Crystal  Symmetry  System  experimental value  Method  Remark  Result
ordered CdSe0.75Te0.25  P3m1  -1.5% [0001] uniaxial strain  -  DFT-r2SCAN  without LO-TO splitting  maximum zone-center phonon frequency (no LO-TO splitting) 195 cm^-1
ZrSiO4  P4/nbm  -  ZrSiO4 (I41/amd): volume = 10.95 Å³/atom (diffraction)  DFT-PBEsol  -  cell volume per atom 9.7 Å^3/atom